r2SCAN+rVV10 predicts that vulcanite CuTe [Pmmn] has a computed band gap of 0.0 eV. PBEsol gives Fe$_2$IrOsTa$_4$ [R$\bar{3}$m] a computed band gap of 0.0 eV. PBEsol gives IrPt2NiSi4 [Pm] (+1% biaxial strain in the (010) plane, other dimensions held) a computed band gap of 0.0 eV. HSE06@PBE gives CdMgO$_6$Sn$_2$ [R3] ((0001) biaxial strain, ε = -1%) a computed band gap of 3.2 eV. MS2 gives B$_2$Ta [P6/mmm] (with the lattice vectors of VB$_2$) a computed band gap of 0.0 eV. When unstrained B2Ta (P6/mmm) is measured, the band gap is 0 eV (metallic, no gap). HSE06@PBE gives Cd$_2$SeTe [P3m1] a computed band gap of 0.8 eV. GLLB-SC predicts that InO$_3$Sc [C2/m] (pressure: 2.5 GPa) has a computed band gap of 5.6 eV. GW (G0W0@PBE) gives zinc-blende GaN [F$\bar{4}$3m] a computed band gap of 2.9 eV. As measured, it has a band gap of 3.3 eV (zincblende, 0 K, direct). LDA predicts that 2H-CuInO$_2$ has a computed band gap of 0.4 eV. PBEsol gives Al$_2$GaN$_3$ [P6$_3$mc] a computed band gap of 3.1 eV. When Al2GaN3 (alloy, P63mc) is measured, the band gap is 4.87 eV (film, optical transmittance and reflectance). LDA gives LaN$_4$Sc$_3$ [Cmmm] (Imma configuration, 42% heteroatomic pairs) a computed band gap of 0.0 eV. HSE06@PBE predicts that Cd$_2$SSe [P3m1] ((0001) biaxial strain, ε = -3%) has a computed band gap of 1.5 eV. GW (G0W0@PBE) gives NaCl-type AgCl ((111) biaxial strain, ε = +0.8%) a computed band gap of 2.3 eV. In the lab, unstrained AgCl (Fm-3m) shows a band gap of 3.33 eV (approximate). LDA (VWN) predicts that Al$_3$Sn [P6$_3$/mmc] (with the lattice vectors of Ti$_3$Sn) has a computed band gap of 0.0 eV. rVV10 gives Hf$_2$S$_3$Te [P3m1] a computed band gap of 0.0 eV. PBEsol predicts that Al$_5$CuPt$_2$ [Pm] has a computed band gap of 0.0 eV. MS2 gives SSe$_5$Sn$_2$Ti [P3m1] (uniaxial strain ∥ [11$\bar{2}$0]: -1.5%) a computed band gap of 0.2 eV. HSE06@PBE predicts that IrLi$_2$O$_3$ [C2/m] (uniaxial strain ∥ [001]: +3%) (remark: doubtful: the step to a band edge, which was taken from another method's bands, may not hold here) has a computed band gap of 1.6 eV. LDA predicts that a 2D sheet of SSe$_2$TeZr$_2$ (strained -1% along both in-plane axes) has a computed band gap of 0.0 eV. PBEsol predicts that CdIn4As4S [R3m] (on the lattice of CdGa4As4S) has a computed band gap of 0.3 eV. PBE gives AlCo$_2$Ti [P4/mmm] (uniaxial strain ∥ [001]: -4.5%) a computed band gap of 0.0 eV. PBE gives GeSi3 [Pmn21] a computed band gap of 0.5 eV. r2SCAN+rVV10 predicts that HfSn3O8 [I-42m] (at 5 GPa) has a computed band gap of 2.6 eV. HSE06 gives RbZnF3 [Pm-3m] a computed band gap of 6.5 eV.